Calculated properties

CaAsO2I (Cmcm) | r2SCAN | calculated bandgap energy: 2.9 eV
hexagonal Be3N2 | HSE06 | calculated bandgap energy: 4.7 eV [observed: Be3N2 (Ia-3): band gap = 3.8 eV (film, ellipsometry)]
La3Mg4Ge4 (Immm) | r2SCAN | calculated bandgap energy: 0.0 eV
LaOI (P4/nmm) | DD-r2SCANH with spin-orbit coupling | calculated bandgap energy: 5.2 eV [observed: optical gap = 4.82 eV (powder, diffuse reflectance edge)]
K2Cd2O3 (P21/c) | HSE06 | calculated bandgap energy: 2.0 eV
YBi2O4Cl (P4/mmm) | HSE06 | calculated bandgap energy: 2.4 eV [observed: band gap = 2.5 eV (powder, diffuse reflectance)]
LiLuTe2 (I41/amd) | r2SCAN+rVV10 | calculated bandgap energy: 1.3 eV
KPmF4 (P4/mmm) | r2SCAN (remark: 4f levels left out) | calculated bandgap energy: 7.4 eV
SrAlH4Cl (Pmmn) | PBE | calculated bandgap energy: 3.0 eV
RbSnCl3 (R3c) | HSE06 | calculated bandgap energy: 4.0 eV
In2ThI6 (P21/c) | HSE06 | calculated bandgap energy: 2.9 eV
InBS3 (Cc) | HSE06 | calculated bandgap energy: 2.9 eV
Sr2SnF6 (Cmcm) | r2SCAN+rVV10 | calculated bandgap energy: 4.5 eV
NbOF3 (Imm2) | HSE06+D3 | calculated bandgap energy: 5.5 eV
CuZn2AlS4 (Pnma) | HSE06 | calculated bandgap energy: 3.2 eV
rock-salt CsF (Fm-3m) | r2SCAN+rVV10 | calculated bandgap energy: 6.1 eV [observed: band gap = 9.8 eV (single crystal, direct)]